Simulation summary

[GGA-PBE] TiFe3B4 (#63): largest spin moment on one atom = 0.540 μB
[mBJ] CdMnSe2 (Pm), +1% biaxial strain in the (100) plane: largest spin moment on one atom = 4.257 μB
[PBE+U] CdMnTe2 (#8): largest spin moment on one atom = 4.516 μB
[r²SCAN] RbMn2VO7 (#13): largest spin moment on one atom = 2.580 μB
[GGA-PBEsol] Fe3O4 (Fd-3m), at 8 GPa: largest spin moment on one atom = 3.408 μB [experimental value: Fe3O4 (Fd-3m) at ambient pressure: ordered moment 3.82 μB (for Fe, A site, polarized neutron diffraction)]
[GGA-PBEsol] BaMnS3 (#194), antiferromagnetic order between adjacent (0001) planes: largest spin moment on one atom = 2.969 μB
[GGA-PBE] Ni9Zn3B2C3 (#189): largest spin moment on one atom = 0.000 μB
[GGA-PBEsol] chromium tantalate (#109): largest spin moment on one atom = 2.740 μB
[r²SCAN] RbFeGe3O8 (#5): largest spin moment on one atom = 4.050 μB
[GGA-PBE] AgInV2O6 (#123) (remark: doubtful): largest spin moment on one atom = 0.522 μB
[GGA-PBE] Mn10Fe2InGa3 (#6): largest spin moment on one atom = 2.750 μB
[r²SCAN] Hf3VO8 (#47): largest spin moment on one atom = 1.068 μB
[B3LYP] TiCrI6 (#146): largest spin moment on one atom = 3.198 μB
[PBE+U] BaMnSb2 (#139), at p = 1 GPa: largest spin moment on one atom = 4.357 μB [experimental value: BaMnSb2 (I4/mmm): ordered moment 3.95 μB (for Mn, at 4 K, by neutron diffraction, on a single crystal)]
[GGA-PBE] rutile-type nickel fluoride: largest spin moment on one atom = 1.615 μB [experimental value: ordered moment 2 μB (rutile, for Ni)]
[PBE+U] Cu2BiMn3O8 (#159): largest spin moment on one atom = 3.900 μB